First-principles data

## monoclinic Y$_2$GaAlAs$_4$ in Cm
PBEsol results
energy of formation: -0.53 eV/atom

## tetragonal ZrHfO$_4$ in P$\bar{4}$m2
GW (G₀W₀@PBE) results
theoretical smallest direct gap: 5.943 eV

## trigonal Cd$_2$BeSe$_3$ in P3m1
LDA results
elastic Debye temperature: 212.4 K

## orthorhombic ZnSnO$_3$ in Pca2$_1$
PBE+D3(BJ) results
theoretical band gap: 0.75 eV
experiment: ZnSnO3 (R-3): band gap 3.7 eV (powder, optical absorption)

## hexagonal WMoS$_4$ in P$\bar{6}$m2, +1% biaxial strain in the (0001) plane
PBE+D3(BJ) results
strain normal to the (0001) plane: -0.348 %

## tetragonal SnSi$_4$C$_5$ in I$\bar{4}$m2, +3.6% shear strain between [100] and [001]
PBEsol+D3 results
energy relative to the unstrained cell: 8.934 meV/atom
shear stress: 6.967 GPa

## anatase-type ZrO$_2$ in I4$_1$/amd
SevenNet-0 (machine-learned potential) results
energy of formation: -3.36 eV/atom
experiment: ZrO2 (monoclinic, P21/c): formation enthalpy -3.803 eV/atom (298 K)

## orthorhombic PtPdAuIn in Pmm2, +1% biaxial strain in the (001) plane
PET-OMat-S (machine-learned potential) results
volume: 17.4 Å³/atom